crystal & space group & case & functional & remark & calculated band gap [eV] & experiment \\
\hline
cubic antiperovskite Mg$_3$SbN & - & - & r²SCAN & - & 1.2 & Mg3SbN (Pm-3m): smallest direct gap = 1.3 eV (film, 295 K, optical absorption onset) \\
trigonal HgAsO$_3$ & P$\bar{3}$1m & - & HSE06 & - & 2.6 & - \\
tetragonal Pd$_5$SbAs & P4/mmm & - & r²SCAN & - & 0.0 & - \\
orthorhombic Yb$_3$Ag$_{11}$ & Amm2 & - & r²SCAN & - & 0.0 & - \\
rhombohedral NbHS$_2$ & R3m & - & HSE06 & - & 2.3 & - \\
tetragonal Li$_2$CaTeI$_2$ & I4/mmm & - & an optimally tuned hybrid with spin-orbit coupling & - & 3.8 & - \\
CaCdPCl & P-3m1 & - & r2SCAN+rVV10 & - & 2.0 & - \\
tetragonal RhIrBeB$_2$ & P4/nmm & - & r²SCAN & - & 0.0 & - \\
tetragonal CuGaCl$_4$ & P$\bar{4}$2c & - & HSE06 & - & 3.6 & - \\
tetragonal LuNiOsSi$_2$ & I$\bar{4}$m2 & - & r²SCAN & - & 0.0 & - \\
orthorhombic strontium diiodide (SrI$_2$) & Pnma & - & HSE06 & - & 4.4 & - \\
tetragonal PtGa$_2$Te$_4$ & I4/m & - & DD-r2SCANH with spin-orbit coupling & - & 0.9 & - \\
hexagonal Y$_3$Ge$_5$ & P$\bar{6}$2m & - & r²SCAN & - & 0.0 & - \\
trigonal TbAlGeTe & P3m1 & - & HSE06 & 4f levels left out & 0.4 & - \\
monoclinic Hg$_3$SO$_4$ & P2/c & - & HSE06 & - & 2.0 & - \\
tetragonal TlCuO & I$\bar{4}$m2 & - & HSE06 & - & 1.4 & - \\
UO2(SO4) & I-43d & - & r²SCAN & - & 2.9 & - \\
hexagonal MnRuAs & P$\bar{6}$2m & - & r²SCAN & - & 0.0 & - \\
tetragonal PrB$_4$C$_2$ & I4/mmm & - & r²SCAN & 4f levels left out & 0.0 & - \\
orthorhombic dicalcium silicide & - & - & HSE06 with spin-orbit coupling & - & 0.7 & band gap = 0.9 eV (298 K, from conductivity slope or optical absorption edge, not stated which) \\
trigonal Zr$_2$N$_2$Se & P$\bar{3}$m1 & - & HSE06+D3 & - & 1.1 & - \\
rhombohedral Cs$_2$Sn$_2$O$_3$ & R3m & - & DD-r2SCANH with spin-orbit coupling & - & 4.4 & - \\
monoclinic scandium oxyiodide (ScOI) & C2/m & - & DD-RSH-CAM with spin-orbit coupling & - & 3.9 & - \\
orthorhombic K$_2$AuAs & Cmcm & start: r²SCAN & GW (G0W0@r2SCAN) & - & 1.9 & - \\
cubic Cs$_2$PbHgBr$_6$ & Fm$\bar{3}$m & - & HSE06 & - & 1.4 & - \\
tetragonal thallium tetrachloroaurate (TlAuCl$_4$) & I4$_1$/a & - & r2SCAN+rVV10 & - & 1.5 & - \\
TaO2I & Cm & - & HSE06 & - & 1.4 & - \\
orthorhombic LuTcB$_4$ & Cmmm & - & r²SCAN & - & 0.0 & - \\
orthorhombic LiSr$_2$PdH$_5$ & Pmmm & - & HSE06 & - & 0.0 & - \\
tetragonal Sr$_6$Si$_2$NH & P4/m & - & HSE06 & - & 0.8 & - \\
Sb2Si2O7 & P-3m1 & - & HSE06 & - & 4.5 & - \\
trigonal PbAs$_2$O$_6$ & P$\bar{3}$1m & - & QSGW & - & 5.5 & - \\